Simulation summary

We ran LDA on Hf3Si3N8 (Imm2) (at 16 GPa) and found that its V/N is 10 Å3/atom.

We ran SCAN on MgCl2 (P4_2/mnm) (-2% biaxial strain in the (001) plane) and found that its V/N is 21 Å3/atom. As measured, unstrained MgCl2 (P-3m1) has a volume of 22.68 Å³/atom (diffraction).

We ran Tersoff (force field) on ordered Ge0.2Si0.8 (R-3m) (-1.5% biaxial strain in the (0001) plane) and found that its V/N is 20 Å3/atom.

We ran GGA-PBE on ordered In2S2.5Se0.5 (C2) (+2.4% biaxial strain in the (010) plane) and found that its V/N is 24 Å3/atom.

We ran GGA-PBE on GaTaO4 (Cmc2_1) and found that its V/N is 13 Å3/atom.

We ran PET-OMAD-S (machine-learned potential) on MoCrO6 (Amm2) (+3.6% biaxial strain in the (001) plane) and found that its V/N is 14 Å3/atom.

We ran r²SCAN on rock-salt ScS (Fm-3m) and found that its V/N is 18 Å3/atom. Experimentally, it has a volume of 17.23 Å³/atom (diffraction).

When InGaNSb (Pmm2) is calculated with GGA-PBEsol, the V/N is 21 Å3/atom.

When cubic Cs3Sb (Fm-3m) is calculated with GGA-PBE, the V/N is 51 Å3/atom.

When Cu5AuSn2 (Amm2) is calculated with r²SCAN, the V/N is 15 Å3/atom.

We ran r²SCAN on Li2GeMoO6 (R-3) and found that its V/N is 9 Å3/atom.

When L10 PdZn is calculated with MS2, the V/N is 14 Å3/atom. In the lab, it shows a volume of 14.06 Å³/atom (diffraction).

When ordered Rb0.5K0.5MnF4 (C2/m) is calculated with PBE+U, the V/N is 15 Å3/atom.

We ran GGA-PBE on TaSi (P6_3/mmc) (at 1.5 GPa) and found that its V/N is 21 Å3/atom.

We ran SevenNet-0 (machine-learned potential) on YZnGaO4 (R3m) (+0.8% biaxial strain in the (10-10) plane) and found that its V/N is 13 Å3/atom.

When Mg5Pb (R32) is calculated with MACE-MPA-0 (machine-learned potential), the V/N is 24 Å3/atom.

We ran PET-OMat-S (machine-learned potential) on ordered AlP0.25Sb0.75 (Cmmm) (remark: doubtful: it relaxed to a cell whose proportions differ from the given one's by over 8%) and found that its V/N is 21 Å3/atom.

When Ga2BAs3 (P3m1) is calculated with SevenNet-0 (machine-learned potential), the V/N is 20 Å3/atom.

We ran PET-OMat-S (machine-learned potential) on Hf3TiN4 (P21/m) (+1.2% biaxial strain in the (100) plane) and found that its V/N is 11 Å3/atom.

When Ge3Si2C (P3m1) (+1% biaxial strain in the (11-20) plane) is calculated with GGA-PBEsol, the V/N is 18 Å3/atom.

We ran GGA-PBE on B2AsSb (P-4m2) (-1% biaxial strain in the (001) plane) and found that its V/N is 16 Å3/atom.

We ran SevenNet-0 (machine-learned potential) on FeCo2 (C2/m) (-1.5% uniaxial strain along [001]) and found that its V/N is 11 Å3/atom.

When α-Ga2O3 (R-3c) (at 3 GPa) is calculated with PBE+D3(BJ), the V/N is 10 Å3/atom. Measurements on Ga2O3 (C2/m) at ambient pressure find a volume of 10.44 Å³/atom (273 K, diffraction).

When Fe3SSe2 (P6_3/mmc) is calculated with GGA-PBE (remark: doubtful), the V/N is 18 Å3/atom.